DFT results

Compound	Symmetry	Case	measured	Functional	V/N [A^3/atom]
InGaPAs	Pmm2	1 + 1 superlattice	-	r2SCAN+rVV10	23.9
ordered Cd0.5Zn0.25Hg0.25Se0.5Te0.5	Pc, No. 7	2/2 superlattice	-	PBE	31.4
ordered Hf0.5Zr0.5Co2	F-43m, No. 216	1/1 superlattice	-	TPSS	13.2
Ta2CN	P-6m2, No. 187	1/1 superlattice	-	BLYP	11.6
ordered MgS0.5Te0.25Se0.25	R3m, No. 160	1/1 superlattice	-	PBEsol	25.9
Lu2ScLaO6	P3m1, No. 156	2/2 superlattice	-	MACE-MPA-0 (machine-learned potential)	13.2
hcp Co	P63/mmc, No. 194	-	volume 11.08 Å³/atom (diffraction)	PBEsol	10.3
HfZrTi2Si2Ge2	Pm	2 + 2 superlattice	-	PBE	16.9